Calculated properties

According to PBE+D3(BJ), a two-dimensional crystal of Bi2Se3 has a VBM depth below vacuum of 5.9 eV.
At the LDA level, ordered Sn0.5Si0.5O2 (0 1 0) (space group P2_12_12, orthorhombic) (4.9 Å film) shows a theoretical lowest direct bandgap of 2.935 eV.
At the SevenNet-0 (machine-learned potential) level, SnHf3O8 (space group Immm) shows a V/N of 13 Å³ per atom.
According to optB88-vdW, a two-dimensional crystal of rhombohedral Sb2Se3 (1 layer) has a VBM depth below vacuum of 5.7 eV. Measurements on Sb2Se3 (orthorhombic, Pbnm setting, Pnma) find an ionisation energy of 5.13 eV ((100) face, XPS valence band edge and secondary electron cut-off).
At the r2SCAN+SOC level, In (1 1 1) (space group Im-3m, cubic) (7.7 Å film) shows a surface energy of 0.3 J/m2. Experiment gives In (I4/mmm) a mean surface energy of 0.63 J/m² (generally measured just below the melting point).
At the PBE level, Hg2Mg (0 0 1) (space group C2/m, monoclinic) (13.5 Å film) shows a density of states within about 0.2 eV of the Fermi energy of 0.331 states/eV per atom.
According to SevenNet-l3i5 (machine-learned potential), Si3SnC2 (space group P321) has an aggregate shear-wave velocity V_S of 3.504 km s⁻¹ and a θ_D^el of 473.6 K.
According to PBE+D3(BJ), a sheet of Bi4Sb2Se9 (remark: doubtful: it includes the strain energy of another functional's geometry) has an alloy formation energy referenced to the corresponding Sb2Se3 and Bi2Se3 sheets of -1.377 meV/atom.